First-principles data

F (Fmmm) by r²SCAN+D3(BJ) → lowest optical phonon frequency at Γ (imaginary shown as negative) -60.35 cm⁻¹
cubic Ba<sub>2</sub>AlBiO<sub>6</sub> (barium aluminum bismuth oxide) (#225) by SevenNet-0 (machine-learned potential) → G<sub>H</sub> 76.63 GPa, Hill-averaged Young's modulus 190.5 GPa, isotropic Poisson ratio (VRH) 0.243, longitudinal sound speed in the polycrystalline material 5.617 km s⁻¹, shear sound speed (polycrystalline) 3.274 km s⁻¹, Debye temperature from elastic constants 447.7 K
trigonal Lu<sub>2</sub>O<sub>2</sub>Se (#164) by PBEsol → largest normal-mode wavenumber at the simulation cell's Brillouin-zone center 519.9 cm⁻¹
tetragonal B<sub>2</sub>AsP (#115), 2/2 SL by PBEsol → volume 12.6 A^3/atom
cubic Zr-Zn-Ga compound ZrZn<sub>2</sub>Ga (#225) by r²SCAN → density ρ 7.315 g cm⁻³, mean nearest-neighbor separation 2.781 Å, unit-cell edge length a 6.422 Å, average nearest-neighbor distance at the 8-coordinate Zn site 2.781 Å
orthorhombic ScGaAl<sub>2</sub>N<sub>4</sub> (scandium gallium aluminum nitride) (#65), +1.5% [100] uniaxial strain by LDA → computed minimum vertical band gap 2.160 eV
monoclinic K<sub>3</sub>RbGe<sub>2</sub>As<sub>4</sub> (#8), +2% [100] uniaxial strain by r²SCAN (remark: doubtful) → total (electronic + ionic) dielectric constant 10.7
Ga7AlS8 (P3m1), -1% uniaxial strain along [11-20] by r²SCAN+rVV10 → volume 21.5 A^3/atom
Ta2WMo3 (P4/mmm) by PET-OMat-S (machine-learned potential) → bulk modulus K 240 GPa
rhombohedral CaLaAsS (#160) by PBEsol → lowest optical phonon frequency at Γ (imaginary shown as negative) 119.1 cm⁻¹
monoclinic Li<sub>2</sub>CdSnTe<sub>3</sub>Se (#8) by PET-MAD-S 1.6 (machine-learned potential) → lowest optical phonon frequency at Γ (imaginary shown as negative) 46.03 cm⁻¹
monoclinic CdHgSeTe (#6), +1.6% [001] uniaxial strain by HSE06 → computed minimum vertical band gap 0.488 eV, strain energy per atom 1.165 meV/atom, uniaxial stress σ (positive in tension) 0.733 GPa
trigonal CsZnGaF<sub>6</sub> (cesium zinc gallium fluoride) (#149) by PBEsol → G<sub>H</sub> 14.21 GPa, Hill-averaged Young's modulus 37.78 GPa, elastic constant C<sub>11</sub> 72.93 GPa, elastic constant C<sub>12</sub> 39.30 GPa, elastic constant C<sub>13</sub> 20.76 GPa
tetragonal AgGaS<sub>2</sub>, +2.4% uniaxial deformation along [110], cell otherwise fixed by PBEsol → lowest optical phonon frequency at Γ (imaginary shown as negative) 36.74 cm⁻¹
t-HfO<sub>2</sub>, biaxial ε<sub>∥</sub> = -1.2%, (001) plane by LDA → computed minimum vertical band gap 4.643 eV; vs measured: unstrained HfO2 (monoclinic, P21/c): smallest direct gap = 5.61 eV (powder, 300 K, diffuse reflectance)
Pt2AuZn3 (P4/mmm) by HSE06 (remark: without LO-TO splitting) → maximum zone-center phonon frequency (no LO-TO splitting) 209 cm⁻¹
tetragonal Ir-Co-Al-Ga compound Ir<sub>2</sub>Co<sub>4</sub>AlGa<sub>5</sub> (#139) by PBEsol → electronic DOS in a window of about ±0.4 eV centered on the Fermi energy 0.451 states/eV per atom, spin polarization near E<sub>F</sub> 10.22 %, G<sub>H</sub> 92.45 GPa, Hill-averaged Young's modulus 242.3 GPa, largest normal-mode wavenumber at the simulation cell's Brillouin-zone center 348.2 cm⁻¹, maximum local spin moment 0.276 μB
rhombohedral MnTiF<sub>6</sub> (manganese titanium fluoride) (#148) by PBEsol (remark: without LO-TO splitting) → maximum zone-center phonon frequency (no LO-TO splitting) 595 cm⁻¹
tetragonal SrInN (strontium indium nitride) (#129) by WC (remark: without LO-TO splitting) → maximum zone-center phonon frequency (no LO-TO splitting) 603 cm⁻¹
ZrNbN2 (P4/mmm) by TM → electronic DOS in a window of about ±0.4 eV centered on the Fermi energy 0.447 states/eV per atom
Ti2S3Se (P-3m1), on the lattice of Hf2S3Se by r²SCAN+D3(BJ) → lowest optical phonon frequency at Γ (imaginary shown as negative) -113.0 cm⁻¹
trigonal Zr<sub>3</sub>Sn<sub>2</sub>S<sub>5</sub>Se<sub>5</sub> (#156) by rVV10 → E<sub>form</sub> -1.06 eV/atom
monoclinic Li<sub>2</sub>CdGeS<sub>2</sub>Se<sub>2</sub> (#5) by MS-PBEl → E<sub>form</sub> -0.82 eV/atom
tetragonal Ti-Cu-Zn-Al compound TiCu<sub>4</sub>ZnAl<sub>2</sub> (#123) by r²SCAN → E<sub>form</sub> -0.23 eV/atom